Compound  Symmetry  Case  Method  Result  lab value
LiMnP  No. 129  -  HSE06  calculated band gap Eg 1.50 eV  -
Fe2Se3  No. 167  transition: Néel  r²SCAN fit to orders, Monte Carlo  T_N (fit to magnetic configurations) 1059 K  -
Bi2TeSe6  No. 166  -  r²SCAN+rVV10  formation enthalpy -0.11 eV per atom  -
Fe4CoBe20Al5  I-4  -  r2SCAN  net spin moment 0.00 μB/atom  -
BeF2  I-42d  -  diffusion Monte Carlo on cohesion (with LDA's fixed nodes)  cohesive energy E_coh from diffusion quantum Monte Carlo 5.27 eV per atom  BeF2 (phase not stated): cohesive energy 1502 kJ/mol (atomization energy of the solid, per formula unit)
Mg2(SO4)S  No. 14  -  r²SCAN+rVV10  net spin moment 0.00 μB/atom  -
Ag2AlBO4  No. 14  -  r2SCAN  formation enthalpy -1.86 eV per atom  -
Hg3Cd4Te6I2  No. 8  -  r²SCAN+rVV10  net spin moment 0.00 μB/atom  -
CoRu2S6  No. 58  -  r²SCAN+rVV10  net spin moment 0.11 μB/atom  -
Al2Nb6O11  No. 164  no spin  r²SCAN+U  mass density 5.88 g/cm3  -
CaPd5C3  No. 147  -  r2SCAN  cell volume per atom 14.1 Å³ per atom  -
SrSeS2  No. 113  -  r²SCAN+rVV10  calculated Eg (direct) 1.60 eV  -
Sr2Al2Se5  No. 61  -  r2SCAN  net spin moment 0.00 μB/atom  -
Cu2Al2O5  No. 10  -  r2SCAN  calculated band gap Eg 0.37 eV  -
NiCuAuSe  Cmmm  -  r²SCAN+rVV10  net spin moment 0.00 μB/atom  -
spinel CoCr2O4  -  -  r2SCAN  B0 201 GPa  bulk modulus 209 GPa (powder, synchrotron XRD in diamond anvil cell)
ZrTaN3  R-3  -  r2SCAN  formation enthalpy -1.47 eV per atom  -
Sr3GaO2  No. 59  -  r2SCAN  mass density 4.72 g/cm3; density of states at the Fermi level 0.17 per eV per atom  -
Mo3Te5  No. 2  -  r²SCAN+rVV10  formation enthalpy -0.24 eV per atom  -
Co6RhPt  No. 51  -  r2SCAN  mass density 11.45 g/cm3; energy relative to the most stable decomposition products 15 meV per atom; atomisation energy per atom 4.99 eV per atom; density of states at the Fermi level 0.76 per eV per atom  -
SrZrO3  No. 62  -  r2SCAN  mass density 5.42 g/cm3; energy relative to the most stable decomposition products -38 meV per atom; atomisation energy per atom 6.79 eV per atom  density 5.45 g/cm³
HfGe2N4  Pnma  -  r2SCAN  formation enthalpy -0.68 eV per atom  -
HfNbSi2  No. 7  -  r2SCAN  mass density 8.33 g/cm3; energy relative to the most stable decomposition products 74 meV per atom; atomisation energy per atom 6.26 eV per atom; density of states at the Fermi level 0.38 per eV per atom  -
Pd3Sc2S6  No. 12  -  HSE06 with spin-orbit coupling  Eg,dir − Eg (HSE06+SOC) 0.15 eV; SOC-induced band gap narrowing (HSE06) -0.01 eV  -
GeTaO4  Cmcm  -  r2SCAN  cell volume per atom 13.3 Å³ per atom  -
BiAs  No. 62  no spin  r²SCAN+rVV10  cell volume per atom 27.4 Å³ per atom  -
ZnRu2O5  C2/c  -  r2SCAN  highest magnetic moment on any atom 0.78 Bohr magnetons; Js 0.00 T; absolute spin polarisation at the Fermi level 0.00 %; E(lowest non-FM order) − E(FM) -22 meV per magnetic atom  -
Ni6AlSi  No. 225  -  r2SCAN  cell volume per atom 10.7 Å³ per atom  -
CsMn4AsTe3  No. 38  -  r²SCAN+rVV10  net spin moment 0.00 μB/atom  -
Mn5Pd4Sn3  I4/mmm  -  r2SCAN  formation enthalpy -0.37 eV per atom  -
Mn7F12  No. 148  -  HSE06  highest magnetic moment on any atom 4.28 Bohr magnetons; Js 0.00 T; E(lowest non-FM order) − E(FM) -20 meV per magnetic atom  -
BaPdAl2O5  No. 59  -  r2SCAN  calculated band gap Eg 2.35 eV  -